{"compound": "Al2Ga2N3P", "space_group": "Cm", "method": "DFT-PBEsol", "cell volume per atom [Å^3/atom]": 13}
{"compound": "rhombohedral VB2", "space_group": "R-3m", "system": "-1.6% uniaxial strain along [0001]", "method": "DFT-PBEsol", "cell volume per atom [Å^3/atom]": 8, "experiment": "unstrained VB2 (P6/mmm): volume 7.93 Å³/atom (295 K, diffraction)"}
{"compound": "monoclinic GeS2", "space_group": "P2_1", "method": "DFT-PBEsol", "cell volume per atom [Å^3/atom]": 24, "experiment": "GeS2 (I-42d): volume 22.88 Å³/atom (diffraction)"}
{"compound": "cubic ZnCuAuHf", "space_group": "F-43m", "method": "DFT-HSE06", "cell volume per atom [Å^3/atom]": 16}